{"compound": "Sc₄Bi₂O(100) surface", "space_group": "I4/mmm, tetragonal", "system": "film thickness 8.6 Å", "method": "HSE06", "N(E) within ~0.2 eV of EF [states/eV per atom]": 0.728}
{"compound": "Al₅NAs₄", "space_group": "Cm, monoclinic", "method": "HSE06", "E_form [eV per atom]": -0.6}
{"compound": "Ti₂Ru₃Ni₂Al₃(100) surface", "space_group": "C2/m, monoclinic", "system": "film thickness 11.9 Å", "method": "HSE06", "theoretical electronic band gap [eV]": 0.0}
{"compound": "InGaTe3", "space_group": "C2", "system": "(100) surface, 6.4 Å film", "method": "HISS+SOC", "CBM depth below vacuum [eV]": 4.7}
{"compound": "RhPt2Pd8", "space_group": "C2/m", "method": "PET-OMat-S (machine-learned potential)", "lowest zone-center optical phonon frequency (negative if imaginary) [cm-1]": 87.93}
{"compound": "manganese disulfide", "space_group": "P3̄m1, trigonal", "method": "HSE06", "theoretical electronic band gap [eV]": 0.0, "measured": "MnS2 (Pa-3): band gap = 2.0 eV (approximate value quoted from Zhou et al.)"}
{"compound": "CrTiSiN(112̄0) surface", "space_group": "R3m, rhombohedral", "system": "film thickness 8.7 Å", "method": "PBEsol", "net magnetization [μB per atom]": 0.1}
{"compound": "Ag6SnSb", "space_group": "Pmm2", "method": "PET-OMat-S (machine-learned potential)", "volume [Å^3/atom]": 20}
{"compound": "IrRh4Al5", "space_group": "P4/mmm", "system": "(101) surface, 11.7 Å film", "method": "HSE03", "workfunction [eV]": 3.7}
{"compound": "CsYbCoS₃", "space_group": "Cmcm, orthorhombic", "system": "V_S⁰ (next to 2 Co), 36-atom host supercell", "method": "PBEsol", "maximum change in position of a host atom [Å]": 0.447}
{"compound": "TiSn3S4Se4", "space_group": "C2", "system": "neutral Se vacancy (site 1 of 2), 24-atom cell, from the pure elements", "method": "LDA", "remark": "doubtful: it includes the strain energy of another functional's geometry", "formation energy [eV]": 0.8}
{"compound": "Li₅CuO₄", "system": "(100) thin film, with a thickness of about 10 Å, orientation given in the ordered crystal's own axes", "method": "HISS", "E_vac − E_VBM [eV]": 5.8}
{"compound": "MgV₄GaC₂(112̄0) surface", "space_group": "P6̄m2, hexagonal", "system": "film thickness 5.8 Å", "method": "r2SCAN", "workfunction [eV]": 3.6}
{"compound": "BaRu2As2", "system": "(101) film, about 8 Å thick (on the ordered crystal's own axes), with Sb for the outermost As", "method": "PBEsol", "workfunction [eV]": 4.4}
{"compound": "Ba₆Sc₃AlO₁₂", "space_group": "Amm2, orthorhombic", "method": "rigid-ion Morse (force field)", "shear sound speed (polycrystalline) [km s⁻¹]": 2.271, "ΘD (elastic) [K]": 300.2}
{"compound": "Pd₂AuGa₂(100) surface", "space_group": "P4/mbm, tetragonal", "system": "film thickness 3.6 Å", "method": "r2SCAN", "average distance from each atom to its closest neighbor [Å]": 2.594, "film thickness measured between the outermost atomic centers [Å]": 2.204, "shortest interatomic contact [Å]": 2.531}
{"compound": "CaZn3Ge2", "space_group": "C2/m", "method": "HSE06", "theoretical electronic band gap [eV]": 0.0}
{"compound": "RuPt₂(001) surface", "space_group": "I4/mmm, tetragonal", "system": "film thickness 17.5 Å", "method": "optB88-vdW", "remark": "doubtful: it includes the strain energy of another functional's geometry", "surface formation energy [J/m2]": 1.9}
{"compound": "Nb₂Mo₂CN₃(110) surface", "space_group": "P2/m, monoclinic", "system": "film thickness 7.6 Å", "method": "r2SCAN", "N(E) within ~0.2 eV of EF [states/eV per atom]": 0.525}
{"compound": "Fe3Co2Ni7", "space_group": "C2", "system": "(001) surface, 12.1 Å film", "method": "MEAM (force field)", "surface formation energy [J/m2]": 1.9}
{"compound": "LiAgAl₂Sn₂Se₈", "space_group": "Imm2, orthorhombic", "method": "OFR2", "E_onset (α = 10 μm⁻¹) [eV]": 2.303, "power reflection coefficient at 589 nm [%]": 27.75, "refractive index at 589 nm": 3.171, "Im(ñ) at 589 nm": 0.398, "refractive index at 193 nm": 1.637, "Im(ñ) at 193 nm": 2.148}
{"compound": "MgY₂Rh", "space_group": "P4/mmm, tetragonal", "system": "Heᵢ⁰, 32-atom host supercell", "method": "r²SCAN+SOC", "N(E) within ~0.4 eV of EF [states/eV per atom]": 0.680}
{"compound": "Sc5BiTe4", "space_group": "C2/m", "method": "r²SCAN+SOC", "N(E) within ~0.4 eV of EF [states/eV per atom]": 0.727}
{"compound": "Y₃PdAg₂", "space_group": "P3̄m1, trigonal", "system": "Pt_Pd, site fraction 1/6", "method": "HSE06", "energy of substitution [eV]": -0.8}
{"compound": "Mg₂Pd₂Pt₄B", "space_group": "I4/mmm, tetragonal", "method": "optB86b-vdW", "remark": "doubtful: it includes the strain energy of another functional's geometry", "mixing enthalpy with respect to Fm3̄m Mg₂Pt₆B and Fm3̄m Mg₂Pd₆B [meV/atom]": -18.19}
{"compound": "MoMn₂Ga", "space_group": "P4/mmm, tetragonal", "system": "W_Mo, 12.5% W doping", "method": "BEEF-vdW", "remark": "doubtful", "total spin magnetic moment of the cell [Bohr magnetons]": 5.374}
{"compound": "CsAcSSe", "space_group": "R3m", "method": "sX-LDA", "theoretical electronic band gap [eV]": 3.1}
{"compound": "BaLaAgS₃(010) surface", "space_group": "P2₁/m, monoclinic", "system": "film thickness 4.2 Å", "method": "r2SCAN", "surface formation energy [J/m2]": 0.5}
{"compound": "LaS2", "space_group": "Pnma", "system": "Sb substituting for S (site 2 of 3), 1 in 32", "method": "r2SCAN", "unit-cell edge length a [Å]": 8.213, "unit cell dimension b [Å]": 16.59, "c-axis lattice parameter [Å]": 4.138, "mean nearest-neighbor distance dNN of the dopant site [Å]": 2.448, "volumetric strain based on volume per atom [%]": 0.675}
{"compound": "CdZnSiO₄", "space_group": "Cm, monoclinic", "system": "Au_Zn (3-fold site), site fraction 1/4", "method": "PBEsol", "energy of substitution [eV]": 4.3}
{"compound": "Ti₂TaAl₃", "space_group": "Cmmm, orthorhombic", "method": "PBEsol", "bulk modulus B [GPa]": 135}
{"compound": "VMo₄", "space_group": "R3̄m, rhombohedral", "method": "SevenNet-0 (machine-learned potential)", "E_form [eV per atom]": -0.1}